First-principles data

Cd5HgS3Te3 (space group P3m1), +1% biaxial strain in the (11-20) plane by Stillinger-Weber (force field) -> energy difference ΔE with respect to the unstrained lattice 1.573 meV/atom, half-trace of the in-plane stress tensor (compression negative) 0.872 GPa
4H-SiC, started as P63mc (form 1) by DFT (PBEsol) -> energy per atom referenced to the R3m structure -0.44 meV/atom
trigonal Co1 Cu1 In3 (space group P3m1, No. 156), +2% biaxial strain in the (11-20) plane, other dimensions held by revPBE -> calculated band gap 0.00 eV
orthorhombic O4 Si1 Zr1 (space group Cmmm, No. 65) by DFT (PBEsol) -> formation energy per atom -2.97 eV atom⁻¹; vs measured: O4 Si1 Zr1 (zircon, I41/amd): formation enthalpy -2035.5 kJ/mol (298 K, drop solution calorimetry)
Ru4Ge3Pb (space group R3) by PET-OMat-S (machine-learned potential) -> second-order elastic constant C44 56.42 GPa, VRH Poisson's ratio 0.335, polycrystalline longitudinal elastic wave velocity v_l 4.562 km s⁻¹, polycrystalline shear wave velocity 2.272 km s⁻¹, θ_D from elastic constants 302.1 K
rhombohedral GaF3 by PET-OMAD-S (machine-learned potential) -> cell volume per atom 11.8 A^3/atom; vs measured: volume 11.77 Å³/atom (293 K, diffraction)
monoclinic Sb4 Si2 Sr3 (space group C2/c, No. 15) by PBEsol+D3 -> calculated minimum direct energy gap 0.567 eV
tetragonal Ag1 F1 O1 Sr1 (space group P4/nmm, No. 129), at 2 GPa by DFT (PBE) -> lattice parameter along the a axis 3.801 Å, c 8.641 Å, theoretical density 6.131 g/cm^3, average nearest-neighbor distance ⟨d_NN⟩ 2.481 Å, minimum first-shell distance around F 2.435 Å, longest F bond length in the first coordination shell 2.688 Å
rhombohedral Mg1 N2 Si1 (space group R3m, No. 160) by DFT (PBE) -> min. optical phonon freq. at Γ (imag. as negative) 203.8 1/cm
orthorhombic Ge1 Sb2 Se2 Te2 (space group Imm2, No. 44) by DFT (PBEsol) -> lattice parameter along the a axis 5.801 Å, b lattice parameter 5.882 Å, c 11.71 Å, theoretical density 6.059 g/cm^3, average nearest-neighbor distance ⟨d_NN⟩ 2.715 Å
tetragonal N2 Sc1 Y1 (space group P4/mmm, No. 123) by PBE0 -> calculated band gap 1.71 eV
cubic Ag1 Bi1 Li2 (space group Fm-3m, No. 225), on the lattice of Li2AgSn by DFT (PBEsol) -> density of states within about 0.2 eV of the Fermi energy 0.290 states/eV per atom, average band velocity magnitude at E_F 7.857 10⁵ m/s
Al1 B1 C1 O1, isolated sheet by HSE06 hybrid DFT (remark: doubtful) -> ionization energy 5.19 eV
antifluorite K2Se by WC (remark: without LO-TO splitting) -> highest phonon wavenumber at q = 0 (without LO–TO splitting) 120 1/cm
tetragonal Ca1 O6 Ru2 Sr1 (space group I-42m, No. 121), +1.5% uniaxial strain along [110] by DFT (PBEsol) -> cell volume per atom 11.6 A^3/atom
cubic Nb1 Ni1 Si1 (space group F-43m, No. 216) by DFT (PBE) -> min. optical phonon freq. at Γ (imag. as negative) 250.6 1/cm